Calculations on orthorhombic CsCuAu₂S₂ [Cmcm] with r2SCAN+rVV10 yield a mean atomic volume of 26 Å3/atom.
Calculations on cubic Rb₂LiInF₆ [Fm-3m] with r2SCAN yield a mean atomic volume of 15 Å3/atom.
With r2SCAN, we obtain for orthorhombic Mn₃Sb₂Te [Cmcm] a mean atomic volume of 23 Å3/atom.
Calculations on cubic LuHO [F-43m] with r2SCAN yield a mean atomic volume of 11 Å3/atom.
With r2SCAN, we obtain for trigonal CaSO₄ [P3₁21] (NM calculation) a mean atomic volume of 13 Å3/atom. Experiment gives CaSO4 (Cmcm) a volume of 12.72 Å³/atom (diffraction).
With r2SCAN, we obtain for hexagonal Sc₃Ir₃Si₂B [P-62m] a mean atomic volume of 15 Å3/atom.
With r2SCAN+U, we obtain for monoclinic KCuCoF₇ [P2₁] a mean atomic volume of 13 Å3/atom.
Calculations on tetragonal NiPtS₂ [P4₂/m] with PBE yield a mean atomic volume of 16 Å3/atom.
Calculations on tetragonal KEuO₂ [I-42d] with PBE yield a mean atomic volume of 22 Å3/atom.
Calculations on LiSiBO4 [I-4] with HSE06 yield a mean atomic volume of 9 Å3/atom. Experimentally, LiSiBO4 (I-4) has a volume of 9.29 Å³/atom (diffraction).
Calculations on hexagonal HgHfF₆ [P-6] with r2SCAN yield a mean atomic volume of 13 Å3/atom.
Calculations on BaAg2C4 [P4/mmm] with r2SCAN+rVV10 yield a mean atomic volume of 25 Å3/atom.
Calculations on triclinic MnSbO₂F₄ [P1] with r2SCAN+U yield a mean atomic volume of 13 Å3/atom.
Calculations on trigonal LiSn₂Te₃ [P3₁12] with r2SCAN yield a mean atomic volume of 29 Å3/atom.
Calculations on tetragonal SmMgSb [I4/mmm] with r2SCAN yield a mean atomic volume of 26 Å3/atom.
Calculations on monoclinic RbAlS₂ [C2] with r2SCAN+rVV10 yield a mean atomic volume of 25 Å3/atom.